Crystal & Space group & Case & Theory & Remark & Cell volume per atom [A^3/atom] & experiment \\
\hline
Sc2Nb2AuCu & Cm & +1.5% biaxial strain in the (001) plane & PET-OMAD-S (machine-learned potential) & - & 18 & - \\
Pt3Pd2 & #139 & - & PBE & - & 15 & - \\
MoTi2HfN4 & #156 & under 4.5 GPa pressure & PBE & - & 10 & - \\
SnGe & P3m1 & -2% biaxial strain in the (0001) plane & r2SCAN & - & 28 & - \\
Cs2GeI6 & Fm-3m & - & r2SCAN & - & 44 & - \\
wurtzite InAs & #186 & - & PET-OMAD-S+D3(BJ) (machine-learned potential) & - & 27 & InAs (F-43m): volume 27.79 Å³/atom (diffraction) \\
TiPbO3 & #38 & - & LDA & - & 12 & TiPbO3 (P4mm): volume 12.66 Å³/atom (90 K, diffraction) \\
Al4NiCoRu2 & #166 & - & PET-OMat-S (machine-learned potential) & - & 13 & - \\
Hf2TiKO6 & #38 & - & revTPSS & - & 14 & - \\
TaSi2 & I4/mmm & - & PBE & - & 15 & TaSi2 (P6422): volume 14.47 Å³/atom (diffraction) \\
TiFeGe & Ima2 & - & PBE & - & 14 & - \\
MnCoAgSn & F-43m & -0.8% uniaxial strain along [111] & LDA & - & 14 & - \\
Ti & #191 & - & LAK & - & 18 & Ti (P63/mmc): volume 17.66 Å³/atom (diffraction) \\
Hf2ZrC2N & #156 & - & MACE-MPA-0 (machine-learned potential) & - & 12 & - \\
SnC5 & P3m1 & - & PBEsol & - & 9 & - \\
Mn5Li6O12 & #5 & - & PBE+U & - & 9 & - \\
rutile TeO2 & - & - & PBEsol & doubtful & 14 & volume 14.50 Å³/atom (diffraction) \\
WNbSe4 & #187 & uniaxial strain ∥ [1-100]: -3% & rVV10 & - & 22 & - \\
SnPbSeTe & P4/mmm & - & rev-vdW-DF2 & - & 32 & - \\
Ti3VSi8 & C222 & -1% biaxial strain in the (001) plane & PBEsol & - & 13 & - \\
2H-SiC & - & (0001) biaxial strain, ε = -0.5% & GFN1-xTB (tight binding) & - & 11 & unstrained SiC (P63mc): volume 10.34 Å³/atom (diffraction) \\
CoMgO2 & #156 & - & PBE & not the ground state & 12 & - \\
NiCs2P2 & #63 & - & PBE & - & 31 & - \\
ReMnSr2Sb4 & #119 & - & PBE & - & 27 & - \\